Simulation summary

We ran DFT-PBEsol on cubic ordered Ga0.25Al0.75N (P-43m, no. 215) (external pressure of 20 GPa) and found that its calculated direct gap E_g,dir is 3.367 eV. In the lab, Ga0.25Al0.75N (alloy, P63mc) shows a band gap of 5.2 eV (film, doped, 295 K, photoluminescence).
We ran B3LYP on monoclinic ordered GeS0.5Se0.25Te0.25 (Cm, no. 8) (external pressure of 0.5 GPa) and found that its calculated direct gap E_g,dir is 0.964 eV.
We ran DFT-PBEsol on GaAl2P2As (P3m1) (at 2 GPa) and found that its calculated direct gap E_g,dir is 1.625 eV.
When tetragonal BaYNO (P4/mmm, no. 123) is calculated with HSE12s, the calculated direct gap E_g,dir is 0.962 eV.
We ran DFT-r2SCAN on tetragonal LiBSiS4 (I-4, no. 82) and found that its calculated direct gap E_g,dir is 3.459 eV.
When hexagonal BaHOBr (P6_3mc, no. 186) is calculated with DD-PBE0, the calculated direct gap E_g,dir is 7.341 eV.
When rhombohedral ordered Ge0.2Si0.8C (R3m, no. 160) (in the SnSi4C5 lattice) is calculated with DFT-HSE06, the calculated direct gap E_g,dir is 3.673 eV.
We ran M06-SX on tetragonal SbSeO (I4/mmm, no. 139) (in the BiSeO lattice) (remark: doubtful) and found that its calculated direct gap E_g,dir is 1.022 eV.
When triclinic Na2La4Ta2S11O (P1, no. 1) (external pressure of 6 GPa) is calculated with optB88-vdW, the calculated direct gap E_g,dir is 1.343 eV.
We ran HISS on CuPN2 (I-42d) (-2.4% uniaxial strain along [001]) and found that its calculated direct gap E_g,dir is 4.396 eV.
When 2H-SnS2 (P-3m1) (+1.5% shear strain between [11-20] and [1-100]) is calculated with PBE0, the calculated direct gap E_g,dir is 3.395 eV. Measurements on unstrained SnS2 (CdI2 type, P-3m1) find a smallest direct gap of 2.88 eV (single crystal, forbidden direct transitions, optical absorption).
We ran DFT-HSE06 on trigonal Mg2CdZn3O6 (P3m1, no. 156) (biaxial ε_∥ = -1.6%, (10-10) plane) and found that its calculated direct gap E_g,dir is 3.060 eV.
We ran DFT-r2SCAN on Sc2S2Te (Immm) (+4.5% biaxial strain in the (100) plane) and found that its calculated direct gap E_g,dir is 1.444 eV.
We ran DFT-HSE06 on rhombohedral LaRhF6 (R-3, no. 148) and found that its calculated direct gap E_g,dir is 4.505 eV.
When tetragonal Be2CuInTe4 (I-42m, no. 121) (in the Be2CuGaTe4 lattice) is calculated with DD-r²SCANH, the calculated direct gap E_g,dir is 2.283 eV.
We ran DFT-HSE06 on trigonal TiSi5C6 (P3m1, no. 156) and found that its calculated direct gap E_g,dir is 2.314 eV, its directionally averaged hole effective mass (harmonic mean) is 0.727 m0, its Hill shear modulus is 104.2 GPa, its VRH Young's modulus is 269.9 GPa, its elastic stiffness constant C11 is 470.2 GPa and its elastic stiffness constant C12 is 113.9 GPa.